[DFT-PBEsol] In2AlSb2As in Imm2, (010) surface, 19.9 Å film: electron affinity = 4.24 eV
[DFT-PBEsol] ordered NiGe0.5Si0.5 in Pmc2_1: energy of formation = -0.47 eV per atom
[DFT-PBE] Bi3SbSeTe5 in Cm, (010) face, slab thickness = 8.6 Å: electron affinity = 4.10 eV
[DFT-PBE] Nb5VN3 in Cm, (010) face, slab thickness = 9.1 Å: surface energy = 2.67 J/m²
[rev-vdW-DF2] RbCdBr3 in Pm-3m (remark: doubtful): hole mass (harmonic mean over directions) = 1.195 m_e
[SevenNet-0+D3(BJ) (machine-learned potential)] Ca4AsSbO in I4mm: lowest optical phonon at the zone centre (negative if imaginary) = 72.24 cm⁻¹
[rSCAN] GeSn2N4 in Pm, Al substitutional on Sn (Al_{Sn}) (site 1 of 4), 25% Al substitution (remark: doubtful: the moment doesn't fit the electron count, so bands are partly filled on this k-mesh): net spin moment of the cell = 0.716 μB, largest spin moment on one atom = 0.238 μB
[PBE+D3(BJ)] BiSbSeTe2 in Cm, Br substitutional on Te (Br_{Te}) (site 1 of 4), 1 out of 12 (remark: doubtful): net spin moment of the cell = 0.264 μB, largest spin moment on one atom = 0.021 μB
[DFT-PBEsol] Zr2CN in Pmmm, neutral N self-interstitial (N_{i}), +3% biaxial strain in the (100) plane (cubic {110}), 32-atom supercell: largest shift of a host atom = 0.582 Å
[DFT-PBEsol] Si4GeSn3 in R3m, neutral Si-on-Ge antisite, 32-atom cell, from the pure elements: defect formation energy = 0.12 eV
[DFT-PBEsol] cubic SiP2, (001) face, slab thickness = 8.5 Å: density of states within about 0.2 eV of the Fermi level = 0.090 states/eV per atom
[PBE0@PBE] Na2TaNbO6 in R-3, (11-20) face, slab thickness = 11.1 Å: electron affinity = 2.61 eV
[DFT (LDA)] Cu3Au-type PtNi3, (111) face, slab thickness = 10.6 Å (remark: doubtful: it includes the strain energy of another functional's geometry): surface energy = 2.32 J/m²
[DFT-r2SCAN] Rh3Al in P6_3/mmc, (0001) face, slab thickness = 6.5 Å: density of states within about 0.2 eV of the Fermi level = 1.153 states/eV per atom
[DFT-PBEsol] GaAlPSb in R3m, Ge substitutional on P (Ge_{P}), 1 out of 7: substitution energy = 0.97 eV
[vdW-DF-C09] BiSbTe3 in C2/m, nanosheet, thickness 1 layer: energy of formation = -0.09 eV per atom
[r²SCAN+rVV10] rutile NiF2 in P42/mnm, under -0.8% of biaxial strain in the (001) plane: largest spin moment on one atom = 1.698 μB [measured: unstrained NiF2 (rutile, P42/mnm): ordered moment = 1.99 μB (powder, for Ni, neutron diffraction)]
[DFT-r2SCAN] K2NaLiTa4O12 in Amm2 (remark: doubtful: it includes the strain energy of another functional's geometry): energy of mixing from KLiTa2O6 and KNaTa2O6 in the Pmm2 structure = 2.009 meV/atom
[DFT-PBEsol] Ir2Cu in I4/mcm, (101) face, slab thickness = 7.1 Å: surface energy = 1.52 J/m²
[AM05] wurtzite AlN in P63mc: volume = 10.5 Å³ per atom [measured: volume = 10.43 Å³/atom (diffraction)]
[BLYP] Fe2CoNi in P4/mmm, (110) face, slab thickness = 4.1 Å: net moment = 2.02 μB per atom
[PET-MAD-S 1.6 (machine-learned potential)] NbMoSi4 in Cmmm: energy of formation = -0.43 eV per atom
[rev-vdW-DF2] OsSe2 in Pa-3, neutral Os-on-Se antisite, 24-atom cell, Os-rich (remark: doubtful: it includes the strain energy of another functional's geometry): defect formation energy = 3.26 eV
[DFT-PBE] sylvite (KCl), neutral Cl vacancy (V_{Cl}), supercell of 32 atoms (remark: doubtful): net spin moment of the cell = 1.001 μB